[PBEsol] CrB-type nickel monoboride: electrical resistivity at 300 K = 10.2 uOhm cm [measured: resistivity = 50 μΩ cm (295 K)]
[PBEsol] MgZnSe2 [R-3m], +2.25% shear strain between [11-20] and [0001]: lowest zone-center optical phonon frequency (negative if imaginary) = 55.21 1/cm
[PBEsol] Ti₂InC MAX phase, at p = 10 GPa: volume strain εV = -6.031 %
[LDA] sodium azide (NaN₃) [R3̄m, #166], at p = 10 GPa: direction-averaged hole mass mh (harmonic mean) = 1.718 m0
[PBEsol] AlBP₂ [R3m, #160], -2% [112̄0] uniaxial strain: V/N = 15.7 Å^3/atom
[LDA] Al3PAs2 [I-4m2] (remark: doubtful): CBM effective mass = 0.31 m0
[r2SCAN] niobium(IV) carbide (NbC) [P6̄m2, #187]: lowest zone-center optical phonon frequency (negative if imaginary) = 461.0 1/cm
[HSE06@PBE] Cs2AgSbCl6 double perovskite [Fm-3m], +3.6% biaxial strain in the (111) plane, other dimensions held: theoretical bandgap energy = 2.39 eV
[PBE] lead difluoride (PbF₂) [Fm3̄m, #225]: shear modulus (VRH average) = 22.91 GPa, Hill Young's modulus EH = 61.75 GPa, C11 = 103.3 GPa, C12 = 49.57 GPa, C44 = 20.59 GPa [measured: shear modulus = 22.7 GPa (β), Young's modulus = 60.6 GPa (β), C11 = 88.8 GPa (fluorite, single crystal), C12 = 47.2 GPa (cubic, single crystal, 300 K), C44 = 24.54 GPa (cubic, single crystal, 300 K)]
[PBEsol] AlBNAs [R3m, #160] (remark: without LO-TO splitting): ω_max(Γ) = 864 1/cm
[LDA] gallium(III) phosphide (GaP) (remark: without LO-TO splitting): ω_max(Γ) = 365 1/cm [measured: highest zone-centre phonon = 367 cm⁻¹ (zinc blende, Raman spectroscopy)]
[PET-OMAD-S (machine-learned potential)] perovskite KMgF3 [Pm-3m], +0.8% biaxial strain in the (001) plane: total energy per atom referenced to zero strain = 0.766 meV/atom, average in-plane stress (tensile positive) = 1.182 GPa
[WC] rock salt potassium fluoride, biaxially strained by +1% in the (001) plane: theoretical smallest direct gap = 6.171 eV [measured: unstrained KF (Fm-3m): band gap = 10.8 eV]
[PET-OMAD-S (machine-learned potential)] sphalerite (zinc(II) sulfide), biaxially strained by +1% in the (001) plane: V/N = 19.4 Å^3/atom [measured: unstrained ZnS (F-43m): volume = 20.51 Å³/atom (diffraction)]
[PBEsol] rhombohedral aluminium carbide, uniaxial [0001] strain of +2.4%, laterally clamped: average nearest-neighbour interatomic distance = 1.986 angstrom, shortest Al–neighbor distance in the first coordination shell = 1.952 angstrom, longest Al bond length in the first coordination shell = 2.232 angstrom
[PET-OMAD-S (machine-learned potential)] CaCd₂As₂ [P3̄m1, #164]: C44 = 26.54 GPa, Voigt-Reuss-Hill Poisson ratio ν_VRH = 0.267, longitudinal sound speed in the polycrystalline material = 3.986 km s⁻¹, vt (polycrystal) = 2.246 km s⁻¹, ΘD (elastic) = 259.8 K
[PBEsol] TiNbAl₂ [I4/mmm, #139]: crystal density = 5.047 g/cm³, average nearest-neighbour interatomic distance = 2.792 angstrom, unit-cell edge length a = 3.949 angstrom, c = 8.217 angstrom, average nearest-neighbor distance at the 12-coordinate Nb site = 2.830 angstrom
[PBEsol] Ga₂AlN₃ [Imm2, #44]: lowest zone-center optical phonon frequency (negative if imaginary) = 174.9 1/cm, lattice thermal conductivity at 300 K, averaged over x, y and z = 116.8 W m-1 K-1, mean κ_lat of the monoisotopic crystal at T = 300 K = 125.9 W m-1 K-1
[PBEsol] half-Heusler ScNiBi [F-43m]: V/N = 19.5 Å^3/atom
[r2SCAN] alpha-titanium [P6₃/mmc, #194]: V/N = 17.3 Å^3/atom [measured: volume = 17.66 Å³/atom (diffraction)]
[PBEsol] AlB2-type niobium diboride [P6/mmm, #191]: ΘD (elastic) = 891.6 K [measured: Debye temperature = 720 K (300 K)]
[PBEsol] magnesium antimonide (Mg₃Sb₂) [P3̄m1, #164], biaxially strained by +3% in the (0001) plane: theoretical bandgap energy = 0.00 eV [measured: unstrained Mg3Sb2 (P-3m1): band gap = 0.82 eV (0 K)]
[PET-OMAD-S (machine-learned potential)] TiWMoAl [F-43m]: ΔHf = -0.10 eV/atom
[rVV10] B2 ScMg: V/N = 22.9 Å^3/atom
[PBE0] ordered Si₀.₅Sn₀.₅ [P6̄m2, #187]: theoretical smallest direct gap = 1.379 eV
[PET-OMAD-S (machine-learned potential)] ε-cobalt monosilicide: V/N = 10.5 Å^3/atom
[PBE+SOC] CdIn₂ [Fm3̄m, #225] (remark: doubtful): average Fermi velocity = 12.20 10⁵ m/s
[PET-OMAD-S (machine-learned potential)] ordered Ta₀.₂₅Nb₀.₇₅ [Fm3̄m, #225]: shear modulus (VRH average) = 20.84 GPa, Hill Young's modulus EH = 59.81 GPa, frequency of the highest optical mode at Γ in the computed cell = 206.1 1/cm, mixing enthalpy (reference states: Nb and Ta, both in space group Im3̄m) = 4.154 meV/atom, Voigt-Reuss-Hill Poisson ratio ν_VRH = 0.435, longitudinal sound speed in the polycrystalline material = 4.087 km s⁻¹
[LDA] L21 YPd₂In: V/N = 18.1 Å^3/atom
[PBEsol] ScGaAlN3 [P3m1], on the lattice of ScInAlN3: direction-averaged hole mass mh (harmonic mean) = 0.664 m0
[PBE] NiAs-type PdBi, in the unit cell of PdTe: average DOS within approximately ±0.2 eV of the Fermi level = 0.452 states/eV per atom, average Fermi velocity = 8.643 10⁵ m/s
[HSE06@PBE] GaBO3 [R-3c], on the lattice of LuBO3: theoretical smallest direct gap = 2.897 eV